Computed values

formula, space group, case, functional, remark, result, measured
trigonal RhNiCu intermetallic, "P3m1, no. 156", -, SevenNet-0 (machine-learned potential), without LO-TO splitting, highest Γ-point phonon frequency 253 cm^-1, -
cubic germanium(II) sulfide, "Fm-3m, no. 225", at 5 gigapascals, PET-OMat-S (machine-learned potential), -, mean atomic volume 19 Å^3/atom, GeS (Pnma) at ambient pressure: volume = 20.54 Å³/atom (diffraction)